{"compound": "Mg2ZnO3", "space_group": "I4/mmm", "method": "SevenNet-0 (machine-learned potential)", "remark": "without LO-TO splitting", "top optical phonon [cm-1]": 550}
{"compound": "TiF2Br2", "space_group": "Cmmm, orthorhombic", "system": "+1.6% equibiaxial strain in (010)", "method": "MACE-MPA-0+D3(BJ) (machine-learned potential)", "remark": "without LO-TO splitting", "top optical phonon [cm-1]": 347}
{"compound": "HgMg2Se3", "space_group": "P-3m1, trigonal", "system": "cell parameters taken from PbMg2Se3", "method": "RPBE", "remark": "without LO-TO splitting", "top optical phonon [cm-1]": 278}
{"compound": "antimony telluride", "space_group": "R-3m, rhombohedral", "system": "-3% equibiaxial strain in (0001)", "measured": "unstrained Sb2Te3 (rhombohedral, R-3m): highest zone-centre phonon 165 cm⁻¹ (Raman spectroscopy)", "method": "PBE+D3(BJ)", "remark": "without LO-TO splitting", "top optical phonon [cm-1]": 176}
{"compound": "CaGa2Si2", "space_group": "P4mm, tetragonal", "method": "PET-OMat-S (machine-learned potential)", "remark": "without LO-TO splitting", "top optical phonon [cm-1]": 312}
{"compound": "TlPbBr3", "space_group": "Pm-3m", "method": "SevenNet-l3i5 (machine-learned potential)", "remark": "without LO-TO splitting", "top optical phonon [cm-1]": 92}
{"compound": "Sr2TiSnO6", "space_group": "I4/m, tetragonal", "system": "ε_[100] = +1.6%, uniaxial", "method": "r2SCAN+rVV10", "remark": "without LO-TO splitting", "top optical phonon [cm-1]": 810}
{"compound": "indium nitride", "system": "ε_[0001] = -1.5%, uniaxial", "measured": "InN (F-43m): highest zone-centre phonon 457 cm⁻¹ (film, Raman scattering)", "method": "PET-MAD-S 1.6 (machine-learned potential)", "remark": "without LO-TO splitting", "top optical phonon [cm-1]": 572}
{"compound": "ZrTaSi2", "space_group": "P21/m, monoclinic", "method": "PET-MAD-S 1.6 (machine-learned potential)", "remark": "without LO-TO splitting", "top optical phonon [cm-1]": 436}
{"compound": "YInBN3", "space_group": "I4mm", "method": "PET-OMat-S (machine-learned potential)", "remark": "without LO-TO splitting", "top optical phonon [cm-1]": 1107}
{"compound": "ordered Hf0.5Zr0.5O2", "space_group": "P-4m2, tetragonal", "method": "PET-OMat-S (machine-learned potential)", "remark": "without LO-TO splitting", "top optical phonon [cm-1]": 639}
{"compound": "KInClBr", "space_group": "P4mm, tetragonal", "method": "MACE-MPA-0 (machine-learned potential)", "remark": "without LO-TO splitting", "top optical phonon [cm-1]": 127}
{"compound": "silicon carbide", "space_group": "P-6m2, hexagonal", "system": "+3.6% equibiaxial strain in (0001)", "measured": "unstrained SiC (3-layer polytype, F-43m): highest zone-centre phonon 795 cm⁻¹ (Raman)", "method": "r2SCAN+rVV10", "remark": "without LO-TO splitting", "top optical phonon [cm-1]": 891}
{"compound": "AlSi2TaO8", "space_group": "I-4m2, tetragonal", "method": "LDA", "remark": "without LO-TO splitting", "top optical phonon [cm-1]": 1081}
{"compound": "Zn2CdWO6", "space_group": "Imm2, orthorhombic", "method": "SevenNet-0 (machine-learned potential)", "remark": "without LO-TO splitting", "top optical phonon [cm-1]": 806}
{"compound": "Li5SbO5", "space_group": "C2/m, monoclinic", "system": "ε_[001] = -3%, uniaxial", "method": "PBEsol", "remark": "without LO-TO splitting", "top optical phonon [cm-1]": 708}